Simulation summary

Crystal & Space group & System & expt. & Method & Remark & Result \\
\hline
YSc$_{3}$As$_{4}$ & Cmmm & - & - & DFT-HSE06 & - & calculated band gap 0.00 eV \\
NaAlH4 & I41/a & - & formation enthalpy -113 kJ/mol & r2SCAN+D3(BJ)-ATM & - & energy of formation -0.22 eV per atom \\
Na$_{2}$CdSnCl$_{6}$ & R3 & neutral native chlorine interstitial, supercell size: 40 atoms & - & DFT-r2SCAN & - & largest shift of a host atom 0.475 Å \\
(110)-oriented AgZn$_{2}$Ga surface & P4/mmm & 9.6 Å thick & - & DFT (LDA) & doubtful & density of states within about 0.2 eV of the Fermi level 0.214 states/eV per atom \\
MnAg$_{8}$ & I4/mmm & - & - & DFT-PBEsol & - & net moment 0.47 μB per atom \\
Zr$_{2}$Co$_{2}$Au & P4/mbm & - & - & DFT-HSE06 & - & density of states within about 0.4 eV of the Fermi level 0.639 states/eV per atom \\
LuPtAl & Pnma & (100) surface, 10.0 Å film & - & DFT-HSE06 & doubtful: it includes the strain energy of another functional's geometry & surface energy 1.56 J/m² \\
In$_{2}$Ga$_{6}$N$_{7}$As & P3m1 & neutral indium vacancy (site 1 of 2), supercell size: 48 atoms & - & N12 & doubtful: the moment doesn't fit the electron count, so bands are partly filled on this k-mesh & net spin moment of the cell 1.957 μB; largest spin moment on one atom 0.492 μB \\